First-principles data

compound	space group	system	method	remark	result	expt.
α-lithium gallate	-	F incorporated on the O sublattice (F<sub>O</sub>), 1/14 substitution	SevenNet-l3i5 (machine-learned potential)	-	substitution energy 0.09 eV	-
wurtzite mercury telluride	P6<sub>3</sub>mc	-	revPBE	-	calculated band gap 0.00 eV	HgTe (phase not stated): band gap = 0.0 eV (zero-gap material)
rhombohedral AsSbI<sub>6</sub>	R3	nanosheet, 2 layers thick	PBE+D3(BJ)	-	hole mass (harmonic mean over directions) 1.113 m_e	-
monoclinic Sn<sub>2</sub>Ni<sub>3</sub>Cu<sub>2</sub>	C2/m	-	MACE-MPA-0 (machine-learned potential)	-	formation energy 0.08 eV per atom	-
orthorhombic Ge<sub>5</sub>Si	Imm2	(010) slab, H-terminated 12.1 Å slab	r²SCAN	-	ionization energy 4.48 eV	-
Fe2Mn	I4/mmm	(001) surface, 15.9 Å film	GGA-PBEsol	doubtful	surface energy 3.19 J/m²	-
tetragonal CuSnS<sub>2</sub>	P4mm	nanosheet, 3 layers thick	rev-vdW-DF2	-	calculated band gap 0.00 eV	-
cubic tungsten carbide	Fm-3m	-	RPBE	-	volume 10.6 Å³ per atom	WC (P-6m2): volume = 10.38 Å³/atom (300 K, diffraction)
monoclinic Al<sub>2</sub>Ga<sub>2</sub>PNSb<sub>2</sub>	P2	-	r²SCAN	-	bulk modulus 76 GPa	-
cubic ordered LiTa<sub>0.5</sub>Nb<sub>0.5</sub>O<sub>3</sub>	Fm-3m	-	SevenNet-l3i5 (machine-learned potential)	-	formation energy -2.44 eV per atom	-
Janus SnSSe	P3m1	sheet, 1 layer	DFT-LDA	doubtful	electron affinity 5.29 eV	-
trigonal ordered Ge<sub>0.5</sub>SiSn<sub>0.5</sub>C	P3m1	neutral Si-site vacancy (V<sub>Si</sub>) (4-fold site), 24-atom supercell	r²SCAN	-	largest shift of a host atom 0.354 Å	-
rhombohedral bismuth	R-3m	(10-11) slab, 11.1 Å thick layer	GGA-PBEsol	-	mean distance to the nearest neighbour 3.084 Å; distance between the film's outermost nuclei 9.219 Å; shortest distance between two atoms 3.080 Å	-
delafossite AgInO2	R-3m	-	GGA-PBE	-	elastic constant C44 12.34 GPa; Poisson's ratio (Hill average) 0.369	-
monoclinic ordered Ta<sub>0.8</sub>Nb<sub>0.2</sub>C	C2/m	W incorporated on the Ta sublattice (W<sub>Ta</sub>) (site 2 of 2), 1/12 substitution	GGA-PBEsol	-	substitution energy 1.68 eV	-
orthorhombic VTaO<sub>4</sub>	Cmmm	-	GGA-PBE	-	magnetic moment 0.33 μB per atom	-
rhombohedral BiRh<sub>2</sub>Zr<sub>2</sub>Sb	R3m	(11-20) slab, 6.8 Å thick layer	PET-MAD-S 1.6 (machine-learned potential)	-	surface energy 1.61 J/m²	-
MgYTl	P-62m	(10-10) surface, 6.5 Å film	GGA-PBE	-	density of states within about 0.2 eV of the Fermi level 1.143 states/eV per atom	-
tetragonal ZnCd<sub>2</sub>S<sub>2</sub>Se	I-4m2	(100) slab, 8.1 Å thick layer	DFT-LDA	-	ionization energy 5.92 eV	-
hexagonal ordered GaTe<sub>0.5</sub>Se<sub>0.5</sub>	P6<sub>3</sub>mc	nanosheet, 3 layers thick	DFT-LDA	doubtful	ionization energy 5.65 eV	-
monoclinic Ni<sub>5</sub>Co<sub>3</sub>Nb<sub>3</sub>	Cm	-	GGA-PBEsol	-	density of states within about 0.4 eV of the Fermi level 0.982 states/eV per atom; largest spin moment on one atom 0.001 μB	-
PdNiSi2	Pmn21	(010) surface, 10.9 Å film	GGA-PBE	-	density of states within about 0.2 eV of the Fermi level 0.348 states/eV per atom	-
1T-hafnium disulfide	P-3m1	neutral H in an interstitial position (H<sub>i</sub>), biaxially strained by +3% in the (0001) plane, cell of 27 atoms	PBE+D3(BJ)	-	largest shift of a host atom 0.139 Å	-
trigonal dititanium carbide	R-3m	(11-20) slab, 6.2 Å thick layer	DFT-LDA	-	surface energy 3.49 J/m²	-
tetragonal PdPtFe<sub>2</sub>	I4/mmm	-	PET-OMat-S (machine-learned potential)	-	volume 13.1 Å³ per atom	-
rhombohedral CuPdSi<sub>3</sub>Ge	R3m	-	GGA-PBE	-	density of states within about 0.4 eV of the Fermi level 0.325 states/eV per atom	-
CoPdSi2	P21	(001) surface, 13.8 Å film	revPBE	-	work function 4.61 eV	-
tetragonal ordered W<sub>0.75</sub>Mo<sub>0.25</sub>O<sub>3</sub>	P4	-	GGA-PBE	-	lattice constant a 5.308 Å; lattice constant c 8.050 Å	-
Ga2PSb	-	(11-20) film, about 8 Å thick	DFT-LDA	-	ionization energy 5.18 eV	-
zinc oxide	-	(10-10) slab, 11.4 Å thick layer	HSE06@PBE	-	calculated band gap 2.50 eV	bulk ZnO (wurtzite, P63mc): band gap = 3.37 eV (bulk)
orthorhombic AgMgN	Pnma	(010) slab, 3.6 Å thick layer	PET-OMAD-S (machine-learned potential)	doubtful	surface energy 0.81 J/m²	-
monoclinic ordered In<sub>0.8</sub>Ga<sub>0.2</sub>As	Cm	-	GGA-PBE	-	calculated band gap 0.00 eV	In0.8Ga0.2As (alloy, zinc blende, F-43m): band gap = 0.51 eV (film, 300 K, photoluminescence)